{"compound": "delafossite CuAlO2", "space_group": "R-3m", "observed": "volume 10.04 Å³/atom (diffraction)", "method": "rigid-ion Morse (force field)", "cell volume per atom [Å³/atom]": 9.8}